Simulation summary

Q: What does DFT-PBE give for LaSc5Al2O12 (Cm)?
A: The hole mass (harmonic mean over directions) is 2.206 m_e.

Q: What does CHGNet 0.3.0+D3(BJ) (machine-learned potential) give for AlB5N6 (P-6m2)?
A: The volume is 9.9 Å³/atom.

Q: What does DFT-PBEsol give for L12 Cu3Pd (Pm-3m) (remark: doubtful)?
A: The mean Fermi velocity is 6.226 10⁵ m/s.

Q: What does DFT-r2SCAN give for Pd3NiGe4 (Pm) (at 7.5 GPa)?
A: The density of states within about 0.2 eV of the Fermi level is 0.242 states/eV per atom.

Q: What does PET-OMat-S (machine-learned potential) give for FeCo2Ni (P4/mmm) (+2% axial strain in the [100] direction)?
A: The energy relative to the unstrained cell is 1.679 meV/atom and the uniaxial stress, positive in tension is 2.490 GPa.

Task: estimate the DFT-PBE result for Cs2Ni3ZrF12 (R-3m) (remark: doubtful).
Answer: mean electron mass 3.37 m_e

Q: What does DFT-PBEsol give for Li3N (P6/mmm) (+1% equibiaxial strain in (0001))?
A: The hole mass (harmonic mean over directions) is 1.348 m_e, the energy relative to the unstrained cell is 0.705 meV/atom and the mean in-plane stress, positive in tension is 1.525 GPa.

Q: What does DFT-PBE give for NiCr2Se4 (Fd-3m) (+1.5% axial strain in the [001] direction) (remark: doubtful)?
A: The volume is 19.6 Å³/atom.

Task: estimate the PET-OMAD-S (machine-learned potential) result for delafossite LuAgO2.
Answer: volume 15.3 Å³/atom

Task: estimate the PBE+D3 result for BaZnNF (P4/nmm).
Answer: mean electron mass 0.31 m_e

Task: estimate the DFT-PBEsol result for PbCl2 (P4_2/mnm).
Answer: volume 32.6 Å³/atom
In the lab, PbCl2 (Pnma) shows a volume of 25.91 Å³/atom (diffraction).

Q: What does DFT-r2SCAN give for Nd2CuO4 (I4/mmm) (+1.5% equibiaxial strain in (001))?
A: The net moment is 0.82 μB/atom.